First-principles data

Nb₆Zn₂Mg₃In in I4mm, #107; r2SCAN meta-GGA; mean atomic volume 17.9 Å3/atom
Nb₄Pd₅ in I4/mmm, #139, V_Pd⁰ (next to 6 Nb and 6 Pd), 27-atom supercell; HISS; DOS within ~0.4 eV of EF 0.548 states/eV per atom
Mg₃Zn₄Cd₂Se₉ in Cm, #8; PET-MAD-S 1.6 (machine-learned potential); aggregate shear-wave velocity VS 2.142 km s⁻¹; θD from the mean sound velocity 243.8 K
ScRh₂Si in I4/mmm, #139, (100)-oriented surface, film 6.2 angstroms in thickness; r2SCAN meta-GGA; surface energy σ 1.76 J/m^2
VRh3 in Pm-3m, Ti substituting for V, 1 in 8; r2SCAN meta-GGA; DOS within ~0.4 eV of EF 0.668 states/eV per atom
Ta2MoGe2Si4 in C2, (001) surface, 6.6 Å film; HISS+SOC; DOS within ~0.2 eV of EF 0.512 states/eV per atom
Ru₂RhCo₄ in Cm, #8; r2SCAN meta-GGA; DOS within ~0.4 eV of EF 1.047 states/eV per atom; near-EF spin polarization -28.09 %; highest spin moment of any atom 1.971 μB
tetragonal SrTiO₃; HSE06 hybrid DFT; calculated largest energy gap near the Fermi level 3.381 eV; calculated HOMO-LUMO gap 3.381 eV [experiment: band gap 3.22 eV (perovskite, single crystal, 8 K, photoluminescence)]
Sc₄MgCdS₈ in F-43m, #216; DFT-LDA; mean atomic volume 20.9 Å3/atom
Pb₃S₂Se in P2₁/m, #11, (100)-oriented surface, film 14.6 angstroms in thickness; DFT (PBEsol); surface energy σ 0.46 J/m^2
RbCaSb in P4/nmm, #129; DFT (PBEsol); mean atomic volume 39.7 Å3/atom
WMoSe4 in R3m, neutral W-on-Mo antisite, 24-atom cell; r2SCAN+rVV10; mean radial displacement of the defect's first coordination shell (positive outward) -0.001 Å; largest displacement magnitude among host-lattice atoms 0.006 Å
Fe5CoGe6 in P2/m, neutral Fe-on-Ge antisite (next to 6 Fe), 24-atom cell, from the pure elements; DFT (PBEsol); ΔEf 1.29 eV
ordered ZrIn₀.₅Al₀.₅ in P4/mmm, #123, Si_Al, 1 of 8 replaced; PET-MAD-S 1.6 (machine-learned potential); substitution energy E_sub -0.23 eV
Ba₈BO₁₅ in Cm, #8; DFT (PBEsol) (remark: doubtful: the moment doesn't fit the electron count, so bands are partly filled on this k-mesh); highest spin moment of any atom 0.059 μB
PdHgRh₂O₆ in Cmmm, #65, S_O (2-fold site), 1 of 18 replaced; r2SCAN+D3(BJ); DOS within ~0.4 eV of EF 0.618 states/eV per atom